Calculated properties

compound	space group	system	functional	remark	result	experimental value
monoclinic SnGeSi2O8	No. 6	uniaxially strained by +1.6% along [001]	r2SCAN	-	calculated E_gap 3.09 eV	-
orthorhombic LiH2OCl	No. 63	-	HSE06	-	calculated direct gap Eg,dir 7.176 eV	-
Pb2TiSnO6	P4/mmm	-	r2SCAN	-	calculated E_gap 2.19 eV	-
trigonal Sr3GeSe	No. 156	-	PBE	doubtful: the gap is so narrow that the bands may be inverted	electron effective mass 0.15 m0	-
TiTe2	-	sheet, +1.2% biaxial strain in its plane	PBEsol	-	calculated E_gap 0.00 eV	-
trigonal magnesium zinc oxide MgZnO2	No. 156	ε_biax = -1% in the (10-10) plane	CHGNet 0.3.0 (machine-learned potential)	-	average volume per atom 9.8 Å³/atom	-
SiGe	R3m	-	PET-OMat-S (machine-learned potential)	-	average volume per atom 22.0 Å³/atom	-
tetragonal TiHfCN	No. 123	ε_biax = +1.5% in the (001) plane	MACE-MPA-0 (machine-learned potential)	without LO-TO splitting	ω_max(Γ) 560 1/cm	-
monoclinic In2Ga2P3As	No. 6	-	PBEsol	-	average volume per atom 23.4 Å³/atom	-
rhombohedral titanium indium oxide TiIn3O6	No. 146	-	MACE-MPA-0 (machine-learned potential)	-	average volume per atom 12.6 Å³/atom	-
monoclinic GeSiN2O	No. 8	-	PBE	-	lowest zone-centre optic mode frequency (negative when imaginary) 203.1 1/cm	-
27R-SiC	-	-	GFN1-xTB (tight binding)	-	average volume per atom 11.3 Å³/atom	volume = 10.34 Å³/atom (27-layer polytype, diffraction)
trigonal niobium platinum selenide NbPt2Se6	No. 164	sheared by +5.4% between the [1-100] and [0001] axes	GFN1-xTB (tight binding)	-	density of states within about 0.2 eV of the Fermi energy 0.979 states/eV per atom; strain energy per atom -14.79 meV/atom; stress in shear 0.637 GPa	-
orthorhombic zirconium platinum silicide ZrPtSi	No. 62	-	PBE	-	average volume per atom 16.6 Å³/atom	volume = 16.17 Å³/atom (295 K, diffraction)
trigonal Mn-Pt-Co compound MnPt2Co	No. 156	-	PET-OMat-S (machine-learned potential)	not the ground state	C44 31.53 GPa; Hill-averaged Poisson ratio 0.379; vL (polycrystal) 3.938 km/s; transverse elastic wave velocity in the polycrystal 1.740 km/s; Debye temperature ΘD from the average sound velocity 241.5 K	-
monoclinic Ga6PSb5	No. 8	-	PET-OMAD-S (machine-learned potential)	-	bulk modulus K 52 GPa	-